DFT results

crystal & space group & system & experiment & functional & remark & result \\
\hline
BaSO3 & P21/m & - & - & r2SCAN & - & avg. NN distance at the S site (3 neighbors) 1.535 Å \\
AlPO$_{4}$ & I$\bar{4}$ & - & AlPO4 (phase not stated): formation enthalpy = -1733.8 kJ/mol (single crystal, 298 K) & PBEsol & - & formation energy per atom -2.70 eV per atom \\
Ti$_{4}$SbN$_{2}$S & P$\bar{6}$m2 & - & - & optB88-vdW & - & D(E) averaged from about 0.2 eV below to about 0.2 eV above E$_{F}$ 0.523 states/eV per atom \\
PbZnHg2S4 & I-42m & - & - & LDA & - & m$_{e}$* 0.38 m_e \\
ordered Hf$_{0.5}$Zr$_{0.5}$Ag & P4mm & - & - & r2SCAN & - & formation energy per atom -0.12 eV per atom \\
Sc$_{4}$Mo$_{4}$Sn$_{3}$Ge & I4mm & - & - & HSE06 & - & D(E) averaged from about 0.4 eV below to about 0.4 eV above E$_{F}$ 0.563 states/eV per atom \\
Cu$_{2}$CdSnTe$_{4}$ & I$\bar{4}$2m & +0.75% axial strain in the [100] direction & - & HSE06 & - & calculated minimum direct band gap 0.720 eV; strain-induced change in total energy 0.190 meV atom⁻¹; σ (uniaxial, tension positive) 0.264 GPa \\
rutile VO$_{2}$ & P4$_{2}$/mnm & +1% axial strain in the [110] direction & unstrained VO2 (P21/c): band gap = 0.7 eV (300 K) & BEEF-vdW & - & calculated E$_{gap}$ 0.00 eV \\
Lu$_{3}$ScC$_{2}$F$_{4}$ & Cm & - & - & r2SCAN+D3(BJ) & - & crystal density 7.798 g/cm³; mean distance to the closest neighbouring atom 2.277 Å; a-axis lattice constant 14.37 Å; lattice parameter b 3.404 Å; unit cell dimension c 5.890 Å; lattice angle β of the conventional cell 97.83 ° \\
Co$_{2}$TaSi$_{3}$ & P$\bar{4}$m2 & - & - & r2SCAN & - & atomic volume 13.8 Å^3/atom \\
Pt$_{3}$In & R$\bar{3}$m & - & Pt3In (Pm-3m): volume = 15.86 Å³/atom (diffraction) & r2SCAN & - & atomic volume 16.2 Å^3/atom \\
Sn$_{8}$S$_{3}$Se$_{4}$Te & R3m & - & - & PET-MAD-S 1.6 (machine-learned potential) & - & atomic volume 27.6 Å^3/atom \\
Ag3Ga3S3Te2Se & P31m & on the lattice of In3Ga3S3Te2Se & - & r2SCAN+D3(BJ) & - & mean distance to the closest neighbouring atom 2.505 Å; avg. NN distance at the Ag site (4 neighbors) 2.649 Å \\
Rh$_{2}$NiAl & P4/mmm & - & - & RPA@r2SCAN & - & formation energy per atom -0.54 eV per atom \\
Ti$_{4}$SnGeAs$_{2}$Te$_{4}$ & I$\bar{4}$2m & - & - & r2SCAN+D3(BJ) & doubtful: the cell and its end members may not have kept one structure & excess enthalpy over a mechanical mixture of P$\bar{4}$m2 Ti$_{2}$GeAsTe$_{2}$ and P$\bar{4}$m2 Ti$_{2}$SnAsTe$_{2}$ 21.94 meV atom⁻¹ \\
InAl4PAs4 & Cm & - & - & r2SCAN & - & reciprocal of the direction-averaged inverse hole effective mass 0.294 m_e \\
Sr$_{2}$HFCl$_{2}$ & P$\bar{4}$m2 & - & - & optPBE-vdW & - & atomic volume 20.2 Å^3/atom \\
Rb2NaLiTe2 & P-4m2 & - & - & SevenNet-l3i5 (machine-learned potential) & - & polycrystalline shear modulus in the Voigt-Reuss-Hill approximation 7.61 GPa; Young's modulus E in the Hill approximation 19.58 GPa; C$_{11}$ 24.27 GPa; C$_{12}$ 9.60 GPa; C$_{13}$ 11.33 GPa; C$_{33}$ 24.56 GPa \\
Ni$_{6}$BSn$_{2}$ & Fm$\bar{3}$m & - & - & PET-OMat-S (machine-learned potential) & - & min. optical phonon freq. at Γ (imag. as negative) 91.66 cm^-1 \\
Co$_{8}$N & Fm$\bar{3}$m & - & - & optB86b-vdW & - & total magnetic moment per atom 1.25 μB/atom \\
MnNiTe$_{4}$ & P2/m & - & - & HSE06 & - & total magnetic moment per atom 0.60 μB/atom \\
ScTi$_{2}$Zn$_{6}$ & P6/mmm & - & - & AM05 & doubtful: it includes the strain energy of another functional's geometry & formation energy per atom -0.25 eV per atom \\
ScTe & P6$_{3}$/mmc & under biaxial strain of +1.6% in the (0001) plane, other dimensions fixed & - & PET-OMat-S (machine-learned potential) & - & strain-induced change in total energy 5.462 meV atom⁻¹; average in-plane stress (tensile positive) 2.048 GPa \\
LaN & P6$_{3}$/mmc & - & LaN (Fm-3m): volume = 18.62 Å³/atom (diffraction) & r2SCAN & - & atomic volume 21.5 Å^3/atom \\
ordered Sn$_{0.375}$Si$_{0.625}$ & Cm & - & - & HSE06 & - & calculated E$_{gap}$ 0.68 eV \\
MgHgBeS$_{3}$ & Imm2 & (001) biaxial strain, ε = -3% & - & HSE06 & - & d$_{max}$ from Hg to its first coordination shell 2.527 Å; lattice strain Δd/d$_{0}$ of the (001) planes 3.230 % \\
ordered Si$_{0.5}$Sn$_{0.5}$ & R$\bar{3}$m & - & - & PBEsol & - & atomic volume 26.6 Å^3/atom \\
hexagonal close-packed Ti & - & +1% axial strain in the [11$\bar{2}$0] direction & - & HSE06 & - & D(E) averaged from about 0.2 eV below to about 0.2 eV above E$_{F}$ 0.570 states/eV per atom; mean magnitude of the group velocity on the Fermi surface 4.190 10⁵ m/s; strain-induced change in total energy 0.801 meV atom⁻¹; σ (uniaxial, tension positive) 1.409 GPa \\
MgVO$_{3}$ & Cmcm & (100) biaxial strain, ε = +0.8% & - & HSE06 & - & maximum spin magnetic moment on a single atom 0.787 μ_B; strain-induced change in total energy 1.544 meV atom⁻¹; average in-plane stress (tensile positive) 2.220 GPa \\
Mg6SSe2Te3 & Pm & - & - & HISS & - & calculated minimum direct band gap 3.205 eV \\
LiScSn$_{2}$O$_{6}$ & R3 & - & - & HSE06 & - & atomic volume 11.4 Å^3/atom \\
Ti$_{3}$Mo & Amm2 & - & - & r2SCAN & - & atomic volume 16.6 Å^3/atom \\